First-principles data

1. NaSnSbTe3 (P3m1): r2SCAN+rVV10 formation energy -0.45 eV/atom
2. GdFe2 (Fd-3m): DFT (PBEsol) formation energy -0.07 eV/atom [expt.: formation enthalpy -34.79 kJ/mol (298 K, solution calorimetry in molten Al)]
3. Hg2BeTe3 (Imm2): r2SCAN meta-GGA formation energy -0.26 eV/atom
4. Ca2Ge (Pnma): r2SCAN meta-GGA formation energy -0.72 eV/atom
5. TaOs3 (Pm-3m): r2SCAN meta-GGA formation energy -0.15 eV/atom
6. La5Ge6 (Cmmm): r2SCAN meta-GGA formation energy -0.88 eV/atom
7. barite-type barium selenate: r2SCAN meta-GGA formation energy -1.88 eV/atom [expt.: formation enthalpy -1144 kJ/mol (single crystal, 298 K, solution calorimetry)]
8. KTe3O6F (R-3): r2SCAN meta-GGA formation energy -1.42 eV/atom